Computed values

rutile SnO2, biaxially strained by -1.5% in the (100) plane by MACE-MPA-0 (machine-learned potential) → volume 12.4 Å³ per atom; vs observed: unstrained SnO2 (P42/mnm): volume 11.97 Å³/atom (diffraction)
CaInBr3 (R3m) by r2SCAN → formation energy per atom -1.76 eV/atom